TPSS run on InAl4N4As (space group I-4) finished: mean electron mass = 0.20 m_e
N12 run on (010) CoPt5 surface (space group Cmmm), 11.6 Å thick film (remark: doubtful: it includes the strain energy of another functional's geometry) finished: surface energy = 1.90 J/m2
DD-RSH-CAM run on chalcopyrite zinc germanium phosphide, niobium-for-zinc substitution, substituted fraction x = 1/8 (remark: doubtful) finished: net spin moment of the cell = 1 μB
rVV10 run on Ta2Cr2O11 (space group R-3m) finished: elastic constant C33 = 24.72 GPa, elastic constant C44 = 39.12 GPa, Poisson's ratio (Hill average) = 0.186
r²SCAN run on TiCoAs (space group Pnma), (010) surface, 3.7 Å film finished: mean distance to the nearest neighbour = 2.355 Å, distance between the film's outermost nuclei = 2.638 Å, shortest distance between two atoms = 2.354 Å
r²SCAN run on Na3InSb2 (space group P2_1/c), germanium-for-antimony substitution (site 3 of 4), substituted fraction x = 1/16 (remark: doubtful) finished: net spin moment of the cell = 0.333 μB, largest spin moment on one atom = 0.091 μB
r²SCAN run on (11-20) MgHg2ZnS4 surface (space group R3m), 10.1 Å thick film finished: electron affinity = 4.30 eV
HSE06 run on TiNiGe2 (space group P4/nmm) finished: theoretical band gap = 0.00 eV
r²SCAN run on LaPtAlSi2 (space group I4mm) finished: energy of formation = -0.88 eV/atom
BEEF-vdW run on In2SbSe (space group P4/mmm), (110) surface, 14.8 Å film (remark: doubtful: it includes the strain energy of another functional's geometry) finished: surface energy = 0.23 J/m2
PET-OMat-S (machine-learned potential) run on SrCaAu4Al2 (space group C2/m) finished: shear modulus (Hill average) = 25.03 GPa, Young's modulus (Hill average) = 64.76 GPa, highest zone-centre vibration of the computed cell = 285.0 cm⁻¹, energy of mixing from CaAu2Al and SrAu2Al in the P63/mmc structure = 14.08 meV/atom, Poisson's ratio (Hill average) = 0.294, longitudinal speed of sound in a polycrystal = 3.146 km/s
SOGGA run on Ta2W3TiC6 (space group P4mm), tin-for-tantalum substitution (site 2 of 2), substituted fraction x = 1/8 finished: density of states within about 0.4 eV of the Fermi level = 0.378 states/eV per atom
HSE06 run on 2H-ScCuO2 (space group P63/mmc), Au substituting for Sc, 1 in 8 finished: theoretical widest gap near the Fermi level = 1.548 eV, theoretical gap between filled and empty levels = 1.311 eV, net spin moment of the cell = 2 μB, largest spin moment on one atom = 0.884 μB; vs experiment: undoped ScCuO2 (3-layer polytype, R-3m): optical gap 3.88 eV (powder, UV-vis absorption spectra)
SevenNet-l3i5 (machine-learned potential) run on Sc6TeSe (space group Amm2) finished: shear modulus (Hill average) = 19.73 GPa, Young's modulus (Hill average) = 53.67 GPa, highest zone-centre vibration of the computed cell = 218.1 cm⁻¹, energy of mixing from Sc3Se and Sc3Te in the Cmcm structure = 3.099 meV/atom, Poisson's ratio (Hill average) = 0.360, longitudinal speed of sound in a polycrystal = 4.580 km/s
HSE06 run on Sr2Pt4Zn3Al (space group P-4m2) finished: energy of formation = -0.83 eV/atom
PET-OMat-S (machine-learned potential) run on LaRh2SbAs (space group P4/nmm) finished: energy of formation = -0.93 eV/atom